* S3 Sc1 Si1 (R-3): r2SCAN net moment 0.00 μB/atom
* Ag1 I2 Na1 (R-3m): r2SCAN net moment 0.00 μB/atom
* AlSb (P63mc), temperature: 300: r2SCAN+rVV10 lattice thermal conductivity along c at 300 K by the Boltzmann equation in r2SCAN 39.95 W/(m K); vs lab value: AlSb (cubic, F-43m): thermal conductivity = 0.57 W/(cm K) (300 K)
* YSbSe3 (Pnma), (100) surface: r2SCAN surface energy 0.21 J/m2
* O26 Sn7 Ti6 (P2_1/c): r2SCAN volume 11.2 Å³/atom
* Cu1 F2 O2 Rb3 (Pmma): r2SCAN+rVV10 density 3.76 g/cm³, energy above competing phases 94 meV/atom, cohesive energy 3.68 eV/atom
* Ag1 Al3 (Pm-3m): r2SCAN density 4.75 g/cm³, energy above competing phases 96 meV/atom, cohesive energy 3.34 eV/atom, states at Fermi level 0.32 per eV per atom
* O4 Rb4 Sn1 (P-1), (011)-oriented surface: r2SCAN surface energy 0.30 J/m2
* ordered Sn0.25Ge0.5Si0.25 (I-42d): phonons at Γ and the response to a field (r2SCAN) static permittivity, as AMSET was given it 16.5, polar phonon's effective energy 18 meV
* LiAlSiS4 (I-4): r2SCAN reflectance at 58.4 nm by TDDFT 9.1 %, reflectance at 30.4 nm by TDDFT 0.20 %, depth of absorption at 58.4 nm by TDDFT 21.7 nm, depth of absorption at 30.4 nm by TDDFT 389.5 nm, depth of absorption at 30.4 nm over that at 58.4 nm 17.9
* As1 Cs3 Te3 (C2/c), temperature: 300: r2SCAN+rVV10 lattice thermal conductivity in its best direction at 300 K by the Boltzmann equation in r2SCAN 0.30 W/(m K), mean lattice thermal conductivity with one isotope of each element at 300 K by the Boltzmann equation in r2SCAN 0.26 W/(m K), share of the heat-carrying phonons' scattering that is by four-phonon collisions at 300 K by the Boltzmann equation in r2SCAN 13.0 %, free path beyond which half of the heat is carried at 300 K by the Boltzmann equation in r2SCAN 8.9 nm, lattice thermal conductivity along a at 300 K by the Boltzmann equation in r2SCAN 0.26 W/(m K), lattice thermal conductivity along b at 300 K by the Boltzmann equation in r2SCAN 0.23 W/(m K)
* Cd2 Mg2 Se1 Te3 (C2): r2SCAN+rVV10 lattice thermal conductivity in its best direction at 300 K by the Boltzmann equation in r2SCAN 4.14 W/(m K)
* Ca2 O6 Rh1 V1 (P2_1/c): r2SCANh electronic permittivity 8.56, lowest optical vibration at Γ 114 cm⁻¹, highest vibration at Γ, with the longitudinal shift 780 cm⁻¹, largest principal Born charge of V 10.29 e, largest principal refractive index 2.96
* O12 Si2 W3 (C2/c): r2SCAN+U volume 15.8 Å³/atom
* Cu2HfTe3 (Cc), (11-1) surface: r2SCAN surface energy 0.13 J/m2
* keatite silica: r2SCAN highest vibration at Γ, without the longitudinal shift 1244 cm⁻¹, share of the strongest infrared line between 770 and 1250 cm⁻¹ in the strength of all 31 %, strength of the strongest infrared line between 770 and 1250 cm⁻¹ 775 km/mol per formula unit, strength per volume of all the infrared lines between 770 and 1250 cm⁻¹ 47.58 km/mol per Å³, strongest infrared line between 770 and 1250 cm⁻¹ 1102 cm⁻¹; vs lab value: SiO2 (P42/mnm): highest zone-centre phonon = 966.2 cm⁻¹ (Raman)
* TiNbS3 (P3m1): r2SCAN, from the Fermi surface mean plasma frequency 1.44 eV
* Mg1 Sb3 Sn2 (P-3m1): r2SCAN volume 27.9 Å³/atom
* spinel zinc cobaltite, temperature: 300: Boltzmann equation in r2SCAN+U+rVV10 mean lattice thermal conductivity in r2SCAN+U with dispersion forces at 300 K 63.8 W/(m K), lattice thermal conductivity in its worst direction at 300 K by the Boltzmann equation in r2SCAN+U 63.81 W/(m K), ratio of the best direction's lattice thermal conductivity to the worst's at 300 K by the Boltzmann equation in r2SCAN+U 1.00, mean width of the phonons, as a share of their frequency, at 300 K by the Boltzmann equation in r2SCAN+U 0.30 %, share of the lattice thermal conductivity that is tunnelling between modes at 300 K by the Boltzmann equation in r2SCAN+U 1.00 %
* As2S3 (R3c): r2SCAN+rVV10 bulk modulus 18 GPa; vs lab value: As2S3 (amorphous): bulk modulus = 13 GPa
* As1 K1 Mg1 O4 (P6_3): r2SCAN bulk modulus 38 GPa
* Co1 O4 V1 (Cc): r2SCAN+U density 5.16 g/cm³
* Hf1 O7 Ta2 (Pnna): r2SCAN net moment 0.00 μB/atom
* W6OsPt (Pm-3): time-dependent r2SCAN main peak of electron energy loss by TDDFT 26.7 eV
* B5 Cr2 Si1 V1 (Pmm2): r2SCAN computed band gap 0.00 eV
* K2 Mg3 Te4 (Cm): r2SCAN+rVV10 lowest optical vibration at Γ 37 cm⁻¹, highest vibration at Γ, with the longitudinal shift 321 cm⁻¹, mean frequency of the polar vibrations 65 cm⁻¹
* Br3 Cl3 Na2 Sn2 (R3): r2SCAN+rVV10 static permittivity 12.3
* gamma-BiB3O6 (P21/c): r2SCAN energy of formation -2.30 eV/atom
* Ge1 Sb1 Se1 (Pnna), temperature: 600, bands: hse06, carriers: electrons, doping: 19: r2SCAN's bands fitted to HSE06's (with spin-orbit coupling) band gap of the bands used, in HSE06 with spin-orbit coupling 1.41 eV
* Er4 O24 Rb1 Ta2 Tl1 W4 (P-1): PBE0, of the electrons alone, at long wavelengths refractive index 1.647, birefringence 0.008
* Li3 Lu3 Pb2 Te8 (R-3m): r2SCAN+rVV10 with the gap of HSE06, with independent particles film's extinction coefficient k at 248 nm 2.02, film's refractive index n at 248 nm 2.56
* As2 Bi1 Cs4 K1 Si1 (P2_1/m), temperature: 300: HSE06 lattice thermal conductivity along c at 300 K by the Boltzmann equation in HSE06 0.19 W/(m K)